Calculated properties

Calculations on a (110)-oriented slab of HfTiMoNi (about 9 Å thick) with DFT-HSE06 yield a calculated electronic band gap of 0.00 eV.
Calculations on the (100) surface of tetragonal Ti2NbAl5 (I4/mmm) (7.8 Å film) with HISS yield a calculated electronic band gap of 0.00 eV.
Calculations on the (110) surface of tetragonal Ru4PdSi5 (P4/mmm) (8.3 Å film) with DFT-PBEsol yield a calculated electronic band gap of 0.00 eV.
Calculations on the (0001) surface of hexagonal Bi3Se3O (P63/m) (12.1 Å film) with GAM yield a calculated electronic band gap of 0.00 eV.
With HISS, we obtain for a (100)-oriented slab of BaMnN3 (about 8 Å thick (on the ordered crystal's own axes), with Tc for the outermost Mn) a calculated electronic band gap of 0.00 eV.
Calculations on Sc6RuGe2 (P-62m) with DFT-HSE06 yield a calculated electronic band gap of 0.00 eV.
Calculations on the (001) surface of Nb2W (I4/mmm) (14.6 Å film) with r2SCAN+SOC yield a calculated electronic band gap of 0.00 eV.
Calculations on hexagonal TiMoSi (P-62m) with HSE12s yield a calculated electronic band gap of 0.00 eV.
With HSE06+D3(BJ), we obtain for a 2D slab of monoclinic Sn4PtS10 (C2/m) (1 layer) (remark: doubtful: differences from other cells or methods may come from unequal k-meshes, smearings or other settings) a calculated electronic band gap of 2.49 eV.
With DFT-HSE06, we obtain for the (110) surface of WO2 (Fm-3m) (6.9 Å film) a calculated electronic band gap of 0.00 eV.
Calculations on a (10-10)-oriented slab of Sc3Ir2In3 (about 13 Å thick (on the ordered crystal's own axes), with Hf for the outermost Sc) with DFT-HSE06 yield a calculated electronic band gap of 0.00 eV.
Calculations on a (001)-oriented slab of NaP (about 10 Å thick, with Li for the outermost Na) with DFT-HSE06 yield a calculated electronic band gap of 2.09 eV.
Calculations on rhombohedral PbTa2V2O11 (R-3m) with DFT-HSE06 yield a calculated electronic band gap of 4.14 eV. Experimentally, PbTa2V2O11 (Cm) has a band gap of 2.24 eV (powder, UV-vis diffuse reflectance).
With DFT-PBEsol, we obtain for the (001) surface of monoclinic IrBi2 (C2/m) (5.8 Å film) a calculated electronic band gap of 0.00 eV. In experiments on bulk IrBi2 (monoclinic, P21/c), the band gap is 0 eV (a metal, no gap).
With DFT-PBEsol, we obtain for orthorhombic SrS3 (Aea2) a calculated electronic band gap of 0.85 eV.
Calculations on a sheet of MnS2O6F2 (P-3) (3 layers) with HSE06+D3(BJ) yield a calculated electronic band gap of 6.21 eV.
Calculations on the (11-20) surface of trigonal PdNi (P3m1) (7.9 Å film) with HISS yield a calculated electronic band gap of 0.00 eV.
Calculations on a 2D slab of trigonal GeS (P3m1) (1 layer) with HSEsol yield a calculated electronic band gap of 3.20 eV. Experimentally, GeS (Pnma) has a band gap of 1.6 eV (nanostructure, 60 layers, absorption edge).
With HSEsol, we obtain for a 2D slab of monoclinic Mg2BrI3 (Pm) (1 layer) a calculated electronic band gap of 4.58 eV.
With DFT-PBEsol, we obtain for a (10-10)-oriented slab of RbVBr3 (about 13 Å thick) a calculated electronic band gap of 0.22 eV.
With DFT-PBEsol, we obtain for Cu2CdGeS3Se (Cm) a calculated electronic band gap of 0.24 eV.
With DFT-HSE06, we obtain for the (101) surface of tetragonal ScPd5Zn4 (P4/mmm) (9.3 Å film) a calculated electronic band gap of 0.00 eV.
With DFT-HSE06, we obtain for the (110) surface of Ti2Pt2GaSb (I-42d) (6.4 Å film) a calculated electronic band gap of 0.00 eV.
With r2SCAN+SOC, we obtain for the (11-20) surface of rhombohedral SrAg2Zn (R-3m) (6.8 Å film) a calculated electronic band gap of 0.00 eV.